Simulation summary

Q: What does DFT-PBEsol give for ordered Cs$_{0.5}$Rb$_{0.5}$Cl (space group P$\bar{3}$m1) (+2% (0001) biaxial strain)?
A: The E$_{strain}$ is 2.064 meV/atom and the ⟨σ$_{∥}$⟩ (tension positive) is 0.489 GPa.

Q: What does DFT-PBEsol give for ZnTe (space group P6$_{4}$22)?
A: The compression modulus is 56 GPa.
In experiments on ZnTe (zincblende, F-43m), the bulk modulus is 51 GPa.

Task: estimate the PBE+D3(BJ) result for Bi$_{5}$AsSe$_{3}$Te$_{3}$ (space group P3m1).
Answer: calculated minimum direct band gap 0.234 eV

Task: estimate the DFT-PBEsol result for InAlO3 (space group R3m) (remark: doubtful).
Answer: density of states within about 0.2 eV of the Fermi energy 0.145 states/eV per atom

Q: What does DFT-r2SCAN give for AlSb (space group F-43m)?
A: The calculated bandgap energy is 1.50 eV.
As measured, it has a band gap of 1.6 eV (300 K).

Q: What does DFT-PBEsol give for MgZn$_{2}$O$_{3}$ (space group P3m1) (P3m1 site ordering, fraction of unlike pairs = 33%)?
A: The ΔE$_{f}$ is -1.90 eV atom⁻¹.

Task: estimate the MACE-MPA-0 (machine-learned potential) result for WMo4C5 (space group Amm2).
Answer: ΔE$_{f}$ -0.09 eV atom⁻¹

Q: What does DFT (LDA) give for ordered Hg$_{0.375}$Zn$_{0.625}$S (space group P3m1) (remark: doubtful: it includes the strain energy of another functional's geometry)?
A: The ΔE$_{f}$ is -0.60 eV atom⁻¹.

Q: What does optB88-vdW give for Ge$_{5}$HfN$_{8}$ (space group I$\bar{4}$)?
A: The m$_{e}$* is 0.21 m0.

Q: What does PET-OMat-S+D3(BJ) (machine-learned potential) give for Bi$_{2}$Te$_{3}$ (space group R$\bar{3}$m) (+0.75% (0001) biaxial strain)?
A: The average volume per atom is 34.0 Å³ per atom.
When unstrained Bi2Te3 (R-3m) is measured, the volume is 33.87 Å³/atom (diffraction).

Task: estimate the PET-OMAD-S (machine-learned potential) result for B11 TiAg (+0.75% (001) biaxial strain).
Answer: average volume per atom 16.6 Å³ per atom
Measurements on unstrained TiAg (P4/mmm) find a volume of 17.17 Å³/atom (diffraction).

Task: estimate the PET-MAD-S 1.6 (machine-learned potential) result for HfTaAlC (space group P$\bar{3}$m1) (uniaxial strain ∥ [0001]: -2.4%).
Answer: average volume per atom 15.1 Å³ per atom

Task: estimate the rev-vdW-DF2 result for CrSb$_{2}$F$_{12}$ (space group P$\bar{1}$).
Answer: ΔE$_{f}$ -2.32 eV atom⁻¹

Q: What does DFT-PBE give for SiGe (space group P63/mmc) (remark: doubtful: it includes the strain energy of another functional's geometry)?
A: The ΔE$_{f}$ is 0.35 eV atom⁻¹.

Q: What does PBE+D3(BJ) give for ordered Sn$_{0.5}$Ge$_{0.5}$Se$_{2}$ (space group P$\bar{1}$)?
A: The ΔE$_{f}$ is -0.24 eV atom⁻¹.

Q: What does PBE0 give for ordered Sc$_{0.75}$Ga$_{0.25}$N (space group P4/mmm)?
A: The calculated bandgap energy is 1.99 eV.

Task: estimate the rev-vdW-DF2 result for SnGe$_{3}$Se$_{3}$Te (space group Pm) ((001) plane strained biaxially by -4.5%, remaining dimensions unchanged).
Answer: calculated bandgap energy 0.00 eV

Task: estimate the rev-vdW-DF2 result for FeSe (space group P6$_{3}$mc) (remark: doubtful).
Answer: energy relative to the P4/nmm phase 343.8 meV/atom

Task: estimate the optB88-vdW result for Sc$_{3}$V$_{3}$Bi$_{2}$ (space group Amm2) (at 1 gigapascals) (remark: doubtful).
Answer: density of states within about 0.2 eV of the Fermi energy 1.155 states/eV per atom

Task: estimate the DFT-r2SCAN result for HfW$_{2}$TiO$_{8}$ (space group Pmmm) (-0.8% (010) biaxial strain).
Answer: largest O–ligand distance in the first coordination shell 2.041 Å and out-of-plane strain normal to (010) 0.340 %

Task: estimate the rev-vdW-DF2 result for WReSeTe3 (space group P3m1).
Answer: average volume per atom 24.4 Å³ per atom

Task: estimate the DFT-PBE result for In3Ga3P4As2 (space group Cm).
Answer: ΔE$_{f}$ -0.29 eV atom⁻¹

Q: What does DFT-r2SCAN give for ZrSnO$_{4}$ (space group C2) (+0.5% (001) biaxial strain)?
A: The largest Zr–ligand distance in the first coordination shell is 1.960 Å and the out-of-plane strain normal to (001) is -0.255 %.

Task: estimate the DFT-PBEsol result for NbCo2Pt (space group P4/mmm) (remark: without LO-TO splitting).
Answer: ω$_{max}$(Γ) 246 cm⁻¹

Task: estimate the DFT-PBE result for B$_{2}$AsSb (space group P$\bar{4}$m2) (+1% (001) biaxial strain).
Answer: a-axis lattice constant 3.597 Å, c lattice constant 5.032 Å, mass per unit volume 5.569 g/cc, mean NN distance 2.168 Å, minimum first-shell distance around Sb 2.252 Å and largest Sb–ligand distance in the first coordination shell 2.252 Å

Q: What does GLLB-SC give for ordered AlP$_{0.5}$As$_{0.5}$ (space group P3m1) (shear strain of +1.2% between the [0001] and [1$\bar{1}$00] directions)?
A: The calculated minimum direct band gap is 3.238 eV.

Task: estimate the DFT-PBE result for Mo$_{3}$RuPd$_{2}$Si$_{3}$ (space group P3m1).
Answer: ΔE$_{f}$ 0.05 eV atom⁻¹

Task: estimate the DFT (LDA) result for GaN (space group P63/mmc).
Answer: average volume per atom 15.3 Å³ per atom
As measured, GaN (P63mc) has a volume of 11.52 Å³/atom (diffraction).

Task: estimate the DFT-PBEsol result for Zr$_{2}$Ni (space group I4/mcm).
Answer: density of states within about 0.2 eV of the Fermi energy 1.026 states/eV per atom and T$_{m}$ 1302 K
When Zr2Ni (I4/mcm) is measured, the melting point is 1200 °C.

Task: estimate the DFT-HSE06 result for In$_{5}$Cl$_{9}$ (space group R$\bar{3}$c) (+1.2% (0001) biaxial strain).
Answer: calculated bandgap energy 3.65 eV

Task: estimate the AM05 result for Ba2TiSnO6 (space group P4/mmm).
Answer: calculated bandgap energy 1.87 eV

Task: estimate the MACE-MPA-0 (machine-learned potential) result for In$_{5}$Al$_{2}$P$_{2}$As$_{5}$ (space group R3m).
Answer: min. optical phonon freq. at Γ (imag. as negative) 25.90 cm⁻¹